Q: What does DFT-HSE06 give for FeK3Te2O9 in P6_3/mmc, No. 194?
A: The calculated bandgap energy is 3.4 eV.

Task: estimate the DFT-PBE result for N-phase NbNaO3.
Answer: average volume per atom 12 Å³/atom
In experiments on NbNaO3 (R3c), the volume is 11.93 Å³/atom (84 K, diffraction).

Q: What does DFT-r2SCAN give for KNbB2O6 in R-3, No. 148?
A: The total magnetic moment per atom is 0.0 μ_B/atom.

Q: What does DFT-r2SCAN give for ScHfGe2 in Amm2?
A: The average volume per atom is 19 Å³/atom.

Task: estimate the r2SCAN+rVV10 result for InYCs2Cl6 in Fm-3m, No. 225.
Answer: average volume per atom 35 Å³/atom

Q: What does r2SCAN+U give for FeLiO2 in P6_222, No. 180?
A: The average volume per atom is 14 Å³/atom.

Q: What does DFT-r2SCAN give for Pa in I4/mmm?
A: The total magnetic moment per atom is 0.0 μ_B/atom.

Task: estimate the DFT-PBE result for TlLa2Ge2 in P4/mbm, No. 127.
Answer: crystal density 7.62 g/cm3, decomposition energy (negative if stable) -26 meV per atom, cohesive energy 4.31 eV/atom and total density of states (TDOS) at E_F 0.48 per eV per atom

Q: What does r2SCAN+rVV10 give for NaOH in I41md?
A: The shear modulus μ is 21 GPa and the Young's modulus (Y) is 55 GPa.

Task: estimate the DFT-PBE result for TaLuC2 in R-3m, No. 166.
Answer: calculated bandgap energy 0.0 eV

Q: What does DFT-r2SCAN give for SrIrF7 in C2/m?
A: The heat of formation is -2.5 eV/atom.

Task: estimate the DFT-r2SCAN result for IrAuBa2O6 in I4/m, No. 87.
Answer: maximum local moment m_max 0.82 Bohr magnetons, magnetisation μ_0M 0.00 T and E(lowest non-FM order) − E(FM) -22 meV per magnetic atom

Q: What does DFT-r2SCAN give for AuYbGe in P6_3/mmc, No. 194?
A: The shear modulus μ is 37 GPa and the Young's modulus (Y) is 96 GPa.

Task: estimate the DFT-r2SCAN result for MnVTi2As2 in P-4m2, No. 115.
Answer: heat of formation -0.8 eV/atom

Q: What does r2SCAN+rVV10 give for ScFeLiS3 in R3c, No. 161?
A: The crystal density is 3.39 g/cm3, the decomposition energy (negative if stable) is 71 meV per atom and the cohesive energy is 4.80 eV/atom.

Q: What does r2SCAN+U+rVV10 give for Ti6ScCl14 in P1, No. 1?
A: The maximum local moment m_max is 1.71 Bohr magnetons, the magnetisation μ_0M is 0.00 T and the E(lowest non-FM order) − E(FM) is -33 meV per magnetic atom.

Q: What does DFT-PBE give for VBa2Cl6 in Fm-3m, No. 225?
A: The total magnetic moment per atom is 0.0 μ_B/atom.

Q: What does DFT-r2SCAN give for Na7O2Cl3 in I4/mmm?
A: The crystal density is 2.20 g/cm3, the decomposition energy (negative if stable) is 19 meV per atom and the cohesive energy is 3.14 eV/atom.

Q: What does DFT-PBE give for Ca3AsN in Pnma?
A: The average volume per atom is 22 Å³/atom.
Experimentally, it has a volume of 21.54 Å³/atom (diffraction).

Task: estimate the r2SCAN with spin-orbit coupling result for NaKCl2 in R-3m, No. 166.
Answer: r²SCAN valence-band split-off gap Δ_so 0.124 eV, valence-band-edge spin splitting calculated with r²SCAN 0.000 meV, r2SCAN-calculated Rashba SOC parameter α of the VB edge 0.00 eV Å, CBM spin splitting (r2SCAN) 0.000 meV and r2SCAN Rashba coefficient α_R at the CBM 0.00 eV Å

Task: estimate the DFT-r2SCAN result for RuYO4 in P2/c, No. 13.
Answer: heat of formation -2.3 eV/atom

Q: What does r2SCAN+U give for Pt3MnO6 in Cmmm, No. 65?
A: The heat of formation is -1.0 eV/atom.

Task: estimate the DFT-r2SCAN result for Sn2InAgS6 in I4_1/amd, No. 141.
Answer: total magnetic moment per atom 0.0 μ_B/atom

Q: What does r2SCAN+D4 give for SbICl2F6 in P2/c, No. 13?
A: The crystal density is 3.73 g/cm3 and the decomposition energy (negative if stable) is -39 meV per atom.